| Formula | Space group | System | experimental value | Method | Remark | Mean atomic volume [Å³/atom] |
|---|---|---|---|---|---|---|
| Al$_{2}$SbAsS$_{6}$Se$_{2}$ | #1 | - | - | HSE06 hybrid DFT | - | 26.8 |
| vacancy-ordered double perovskite cesium hexachlorotellurate | - | - | volume 31.65 Å³/atom (diffraction) | CHGNet 0.3.0 (machine-learned potential) | - | 35.5 |
| MgSc$_{2}$Ni | #123 | - | - | DFT (PBEsol) | - | 19.2 |
| MgTaCo$_{2}$ | #225 | - | - | DFT-LDA | doubtful | 12.8 |
| Rh$_{5}$TlAl$_{4}$ | #123 | - | - | r2SCAN meta-GGA | - | 14.1 |
| RuGaF$_{6}$ | #148 | - | - | DFT (PBEsol) | - | 12.0 |
| Zr$_{4}$MoGa | #124 | - | - | OFR2 | - | 20.3 |
| Fe7Si2O12 | C2/c | - | - | MACE-MPA-0 (machine-learned potential) | doubtful | 10.8 |
| I$_{2}$Br | #5 | - | - | rev-vdW-DF2 | - | 39.1 |
| Ta$_{2}$Ti$_{2}$Cu$_{3}$ | #156 | - | - | EAM (force field) | - | 15.2 |
| Fe$_{2}$Si$_{8}$As$_{3}$P$_{5}$ | #1 | P1 order with 58% unlike pairs | - | DFT (PBEsol) | - | 16.3 |
| Rb2GeClBr5 | I4mm | - | - | HSE06 hybrid DFT | - | 33.2 |
| yttrium hypocarbide electride | #166 | - | volume 22.71 Å³/atom (diffraction) | SevenNet-l3i5 (machine-learned potential) | - | 23.1 |
| CrCo$_{3}$S$_{6}$ | #148 | - | - | MACE-MPA-0 (machine-learned potential) | - | 15.3 |
| Ti$_{2}$Br$_{3}$ClI$_{2}$ | #6 | - | - | r2SCAN+D3(BJ) | - | 30.5 |
| NbIr$_{3}$ | #194 | - | NbIr3 (Pm-3m): volume 14.75 Å³/atom (diffraction) | BEEF-vdW | - | 15.2 |